| Crystal | Symmetry | Case | Method | Remark | Maximum zone-center phonon frequency (no LO-TO splitting) [cm^-1] | experiment |
|---|---|---|---|---|---|---|
| 1T-hafnium diselenide | - | shear strain of +0.75% between the [11-20] and [0001] directions | r2SCAN+rVV10 | without LO-TO splitting | 222 | - |
| La1 N2 Sc1 | P4/mmm | same cell size and shape as LaLuN2 | MACE-MPA-0 (machine-learned potential) | without LO-TO splitting | 393 | - |
| wurtzite cadmium selenide | - | same cell size and shape as CdS | PET-OMAD-S (machine-learned potential) | without LO-TO splitting | 231 | - |
| Cs4 F5 Tl1 | C2/m | - | SevenNet-l3i5 (machine-learned potential) | without LO-TO splitting | 202 | - |
| Ir1 O4 Ti1 | Cmmm | - | MACE-MPA-0 (machine-learned potential) | without LO-TO splitting | 664 | - |
| HfTaN2 | P-6m2 | on the lattice of HfWN2 | GGA-PBEsol | without LO-TO splitting | 610 | - |
| Li2TiWO6 | R3 | - | PET-OMAD-S (machine-learned potential) | without LO-TO splitting | 897 | - |
| TaMo | Pm-3m | - | GGA-PBEsol | without LO-TO splitting | 228 | - |
| CuPt-ordered InGaP2 | R3m | - | PET-OMat-S (machine-learned potential) | without LO-TO splitting | 339 | InGaP2 (alloy, F-43m): highest zone-centre phonon 372 cm⁻¹ (infrared transmission) |
| Co1 Rh1 | P-6m2 | -1.2% (10-10) biaxial strain | SevenNet-l3i5 (machine-learned potential) | without LO-TO splitting | 327 | - |
| cubic potassium hexachlorotellurate | - | - | r²SCAN | without LO-TO splitting | 300 | K2TeCl6 (phase not stated): highest zone-centre phonon 301 cm⁻¹ (Raman-active A1g Te-Cl stretch, IR and Raman) |
| cubic magnesium silicide | - | - | AM05 | without LO-TO splitting | 285 | highest zone-centre phonon 267 cm⁻¹ (at 300 K) |
| Be1 O4 Te1 | I-4 | shear strain of +3.6% between the [100] and [001] directions | r²SCAN | without LO-TO splitting | 846 | - |
| rocksalt rubidium chloride | Fm-3m | - | GGA-PBE | without LO-TO splitting | 102 | RbCl (Fm-3m): highest zone-centre phonon 118 cm⁻¹ (film, far-infrared transmission) |
| Ag2 Sn1 Zn1 | Fm-3m | - | PET-MAD-S 1.6 (machine-learned potential) | without LO-TO splitting | 112 | - |
| 3R-copper indium oxide | - | biaxially strained by +1% in the (10-10) plane, cell otherwise fixed | PET-OMat-S (machine-learned potential) | without LO-TO splitting | 604 | unstrained CuInO2 (3-layer polytype, R-3m): highest zone-centre phonon 678 cm⁻¹ (powder, Raman) |
| MoWS2Te2 | P-6m2 | +1.5% biaxial strain in the (0001) plane, other dimensions held | MACE-MPA-0+D3(BJ) (machine-learned potential) | without LO-TO splitting | 398 | - |
| rocksalt silver chloride | Fm-3m | +2.4% (111) biaxial strain | GFN1-xTB (tight binding) | without LO-TO splitting | 131 | unstrained AgCl (Fm-3m): highest zone-centre phonon 119 cm⁻¹ (25 K, far-infrared reflection) |
| calcium sulfate (CaSO4) | F-43m | -1% axial strain in the [111] direction | GGA-PBE | without LO-TO splitting | 1060 | unstrained CaSO4 (Cmcm): highest zone-centre phonon 1160 cm⁻¹ (Raman) |
| Ge2 Ni3 Si1 Ti3 | P-62m | - | PET-OMat-S (machine-learned potential) | without LO-TO splitting | 365 | - |
| Ga2CS | P3m1 | - | DFT-LDA | without LO-TO splitting | 641 | - |
| C2 Nb1 Ta1 | P4/mmm | - | MACE-MPA-0 (machine-learned potential) | without LO-TO splitting | 538 | - |
| zincblende zinc selenide | - | +0.5% (001) biaxial strain | GGA-PBEsol | without LO-TO splitting | 208 | unstrained ZnSe (zinc blende, F-43m): highest zone-centre phonon 205 cm⁻¹ (powder, 300 K, Raman scattering) |
| B2 SiRu | - | biaxially strained by +1.6% in the (001) plane, cell otherwise fixed | PET-OMat-S (machine-learned potential) | without LO-TO splitting | 203 | - |